Computed values

1. OsO2 (space group P42/mnm): DFT (PBEsol) bulk modulus 314 GPa
2. fcc Re: DFT (PBEsol) bulk modulus 392 GPa [experiment: Re (P63/mmc): bulk modulus = 363 GPa]
3. CuAgAl2S4 (space group I-4): PET-OMAD-S (machine-learned potential) bulk modulus 80 GPa
4. AlP₂Sc (space group No. 156): DFT (PBEsol) bulk modulus 73 GPa
5. 2H-CuO₂Sc: DFT (PBEsol) bulk modulus 150 GPa
6. c-BN, +1% biaxial strain in the (111) plane: DFT (PBEsol) bulk modulus 360 GPa [experiment: unstrained BN (cubic, F-43m): bulk modulus = 369 GPa]
7. Al₂Cu₃InO₆ (space group No. 12): PET-OMAD-S (machine-learned potential) bulk modulus 161 GPa
8. NiSnZr half-Heusler: PET-OMAD-S (machine-learned potential) bulk modulus 125 GPa
9. Al₃AsP₂ (space group No. 156): DFT (LDA) bulk modulus 85 GPa
10. MoNbTa (space group No. 156): DFT (r2SCAN) bulk modulus 209 GPa [experiment: MoNbTa (bcc, Im-3m): bulk modulus = 174 GPa (polycrystal, as laser-clad deposit, some gas porosity)]
11. B₆VZr₂ (space group No. 166): PET-OMAD-S (machine-learned potential) bulk modulus 242 GPa
12. Au (space group No. 225): DFT (PBE) bulk modulus 140 GPa [experiment: bulk modulus = 167 GPa (fcc, 298 K)]
13. hcp Sc: DFT (PBEsol) bulk modulus 57 GPa [experiment: bulk modulus = 56.6 GPa (α, close-packed hexagonal, 300 K)]
14. La₄PSe₃ (space group No. 221): DFT (PBEsol) bulk modulus 80 GPa
15. BaAlGe (space group I41md): DFT (PBEsol) bulk modulus 46 GPa
16. Al₂GaNP₂ (space group No. 156): PET-MAD-S 1.6 (machine-learned potential) bulk modulus 100 GPa
17. rutile-type O₂Si: DFT (PBEsol) bulk modulus 294 GPa [experiment: bulk modulus = 300 GPa (stishovite, adiabatic, derived from shock data, shock Hugoniot data)]
18. rock-salt SSr: DFT (PBEsol) bulk modulus 53 GPa [experiment: bulk modulus = 58 GPa (powder)]
19. zinc-blende SZn, -3% biaxial strain in the (001) plane: DFT (PBEsol) bulk modulus 89 GPa [experiment: unstrained SZn (cubic SZn type, F-43m): bulk modulus = 76 GPa (mean cation polyhedral modulus, equals crystal's by symmetry)]
20. Nowotny–Juza LiNZn: PET-OMAD-S (machine-learned potential) bulk modulus 123 GPa
21. beta-Li₃N (space group No. 194): DFT (PBEsol) bulk modulus 69 GPa
22. AgCu₂Ni (space group No. 123): DFT (PBEsol) bulk modulus 166 GPa
23. AgIr₃ (space group No. 123): DFT (PBEsol) bulk modulus 277 GPa
24. Cl₃CsZn (space group No. 221): MACE-MPA-0+D3(BJ) (machine-learned potential) bulk modulus 41 GPa